Sr7BaSi4O16 [#1] | r²SCAN | atomic volume: 14.2 Å^3/atom
Sc2TaCo3 [Cmmm] | r²SCAN | E_f: -0.30 eV/atom
3R-WS2 | rev-vdW-DF2 | net magnetic moment μ: 0.00 μ_B/atom
BiLiSe2 [#227] | r2SCAN+rVV10, at 300 K with vibrations | mean atomic volume at T = 300 K (r²SCAN, lattice vibrations included): 24.55 Å^3/atom
TaK2SbO6 [#225] | HSE06 | E_f: -2.15 eV/atom
Nb5Ti2B [#63] | r²SCAN | E_f: -0.17 eV/atom
Hf12CaLi3N16 [#229] | r²SCAN | E_f: -1.79 eV/atom
In2SnTa2O6 [Cmcm] | r2SCAN+rVV10 | atomic volume: 16.3 Å^3/atom
MoMgO4 [#216] | r²SCAN | calculated band gap: 4.87 eV [lab value: MoMgO4 (C2/m): optical gap = 4.97 eV (the energy at which the edge's Urbach tails converge, from 100 to 500 K, by optical absorption, on a single crystal)]
TaZrSiBO8 [#119] | r2SCAN, at 300 K with vibrations | mean atomic volume at T = 300 K (r²SCAN, lattice vibrations included): 9.95 Å^3/atom
Rh2Sn3S3 [R-3] | r2SCAN+rVV10 | incompressibility: 108 GPa
Ti2MnCo3Sb3 [Imm2] | r²SCAN | incompressibility: 137 GPa
Sm2GeO5 [#62] | HSE06 | κ_lat (a axis, 300 K, HSE06 BTE): 4.66 W/(m·K) | lattice thermal conductivity κ_b at 300 K from HSE06 BTE calculations: 7.24 W/(m·K) | κ_L,c (300 K, BTE, HSE06): 3.78 W/(m·K) | κ-weighted median phonon MFP (HSE06, BTE, 300 K): 60.6 nm | mean lattice contribution to the thermal conductivity at 300 K with all elements monoisotopic (Boltzmann equation, HSE06): 5.28 W/(m·K) | τ_4ph⁻¹/τ_tot⁻¹ for heat-carrying phonons at T = 300 K (HSE06, Boltzmann equation): 4.1 %
Mn3MoB4 [#36] | r²SCAN | atomic volume: 9.1 Å^3/atom
SnTi3O8 [#71] | a calculation of effective masses (r2SCAN on HSE06's structure, without spin-orbit coupling) | VB1–VB2 splitting at the VBM: 0.55 eV
AgNaF4 [#140] | r²SCAN | incompressibility: 42 GPa
Cu7Ni [#225] | r²SCAN | net magnetic moment μ: 0.00 μ_B/atom
GaCuS2 [#33], (110)-oriented surface | r²SCAN (remark: may be polar) | surface energy γ: 0.61 J m⁻²
Sn2SbSe [R-3m] | r2SCAN+rVV10 | calculated band gap: 0.00 eV
SnIn2ZnP4 [#111] | r²SCAN | E_f: -0.32 eV/atom
Cs2Cl [#139], spin-orbit: if heavy | r²SCAN | smallest principal value of the phonon-limited resistivity tensor at 300 K: 7.99 micro-ohm cm | ratio of the resistivity along the least conductive direction to that along the most conductive: 23.80 | r2SCAN Ziman electron-phonon resistivity at 77 K, SOC-corrected where applicable: 2.75 micro-ohm cm | phonon-limited TCR at 300 K (r2SCAN, including any SOC correction): 0.338 % per K | r2SCAN Drude scattering time τ of electrons at 300 K, including any SOC correction: 107.7 fs | bare plasma frequency from the r2SCAN functional, after any correction for spin-orbit effects: 1.97 eV
LaMnO3 [Pnma] | r²SCAN | shear modulus G: 71 GPa | Young's modulus E: 186 GPa
ZnCu2Ge5P8 [#81] | r2SCAN+rVV10 | shear modulus G: 58 GPa | Young's modulus E: 144 GPa
Sc2O3 [#167] | r²SCAN | density: 3.92 g/cm³ | formation energy with respect to competing phases: 37 meV/atom | E_coh: 7.14 eV/atom [lab value: Sc2O3 (Ia-3): density = 3.9 g/cm³, cohesive energy = 7.03 eV per atom (with the zero-point motion left in, extrapolated to 0 K, from enthalpies of formation and atomisation)]
Zr6ReOs2 [I4/mmm] | revTPSS | calculated band gap: 0.00 eV
Cs2NaAs3O9 [P63/m] | DD-r2SCANH with spin-orbit coupling | lowest direct band-to-band transition energy minus band gap in DD-r2SCANH: 0.12 eV
Ni6FeMn3 [#8] | r²SCAN | incompressibility: 172 GPa
IrGaPtTeS2 [#4] | HSE06 | atomic volume: 17.7 Å^3/atom
monoclinic As2Te3, temperature: 300, bands: hse06, carriers: holes, doping: 19 | perturbation theory (r2SCAN) | ε_∞ (AMSET input): 29.6
La3S4 [#65] | r²SCAN | E_f: -2.40 eV/atom [lab value: La3S4 (I-43d): formation enthalpy = -401 kcal/mol (298 K)]
Si3Te2O12 [#148], (2-1-13)-oriented surface | r²SCAN | surface energy γ: 1.25 J m⁻²
Co20TaHf2B6 [#225], double counting: fixed, bands: r2scan, kelvin: 600 | r2SCAN+DMFT at 600 K with a fixed double counting | change in resistivity ρ on lowering the assumed scattering rate from Γ to Γ/10: 38 % | paramagnetic-state electron thermal conductivity at 600 K from dynamical mean-field theory: 13.0 W/(m·K)